Computed values

| crystal | symmetry | functional | remark | atomic volume [Å^3/atom] | experiment |
|---|---|---|---|---|---|
| ZrNiSi2 | Pmn21 | DFT-PBE | - | 14.5 | - |
| SiGe2N4 | Imma, No. 74 | PET-OMAD-S (machine-learned potential) | - | 9.4 | - |
| chalcopyrite CuAlSe2 | I-42d | DFT-PBEsol | - | 21.3 | volume = 21.54 Å³/atom (diffraction) |
| MgZnO2 | P3m1, No. 156 | DFT-PBEsol | - | 11.8 | - |
| Sn2Pt2S3Se3Te2 | Pm | MACE-MPA-0 (machine-learned potential) | doubtful: it relaxed to a cell whose proportions differ from the given one's by over 8% | 26.3 | - |
| C14 HfCr2 | - | DFT-PBEsol | - | 14.3 | - |
| rock-salt InN | Fm-3m | DFT-PBE | - | 13.3 | InN (P63mc): volume = 15.39 Å³/atom (diffraction) |
| La2Bi | I4/mmm | PET-OMAD-S (machine-learned potential) | - | 33.1 | - |
| Ga2TaNbO8 | I-42d | DFT (r2SCAN) | - | 12.1 | - |
| Rb2KAsCl5F | I4mm | DFT-PBEsol | - | 28.8 | - |
| Ga4AlIn3Sb8 | P3m1, No. 156 | MACE-MPA-0 (machine-learned potential) | - | 32.1 | - |
| GeCrTe3 | R-3 | MACE-MPA-0+D3(BJ) (machine-learned potential) | - | 26.7 | volume = 27.36 Å³/atom (270 K, diffraction) |
| Ga3AlInAsSb4 | Cm, No. 8 | DFT-PBEsol | - | 28.5 | - |
| rhombohedral BiAlO3 | - | DFT (r2SCAN) | - | 11.1 | - |
| Mo3Co3SnGeSi2 | Pm, No. 6 | PET-OMat-S (machine-learned potential) | - | 14.8 | - |
| SnGeO4 | Cmmm, No. 65 | DFT (r2SCAN) | - | 10.7 | - |
| PtSSe | P21/m, No. 11 | PBE+D3(BJ) | - | 18.6 | - |
| WVGe4 | F222, No. 22 | DFT (r2SCAN) | doubtful | 15.2 | - |
| Ti2NbVSi8 | C222, No. 21 | MACE-MPA-0 (machine-learned potential) | - | 13.9 | - |
| Sr4BiSb | I4mm, No. 107 | SevenNet-0 (machine-learned potential) | - | 39.1 | - |
| Fe2Co | Cmme | MEAM (force field) | - | 11.5 | - |
| HfZrSi4 | Pmma | DFT-PBE | - | 16.6 | - |
| HfWO4 | Cmmm, No. 65 | CHGNet 0.3.0 (machine-learned potential) | - | 12.7 | - |
| Sn3GeSi8 | Cm, No. 8 | DFT-PBEsol | - | 23.4 | - |
| HfGeSi4N8 | P1, No. 1 | GFN1-xTB (tight binding) | - | 11.3 | - |
| Na2Te | Fm-3m | DFT-PBE | - | 32.7 | volume = 32.60 Å³/atom (diffraction) |
| Ni4SiGeO8 | F-43m, No. 216 | rigid-ion Morse (force field) | - | 9.8 | - |
| ZrN (zirconium(III) nitride) | P63/mmc, No. 194 | DFT (LDA) | - | 11.5 | ZrN (Fm-3m): volume = 11.99 Å³/atom (diffraction) |
| Mg3CdO4 | Pm, No. 6 | PW91 | - | 13.5 | - |
| TiSiC2 | P3m1, No. 156 | DFT-PBEsol | - | 11.5 | - |
| MgHg2 | I4/mmm, No. 139 | SevenNet-0 (machine-learned potential) | doubtful: it relaxed to a cell whose proportions differ from the given one's by over 8% | 22.9 | volume = 21.60 Å³/atom (diffraction) |
| LuTe (lutetium monotelluride) | P63/mmc, No. 194 | DFT-PBEsol | - | 26.5 | LuTe (Fm-3m): volume = 26.48 Å³/atom (diffraction) |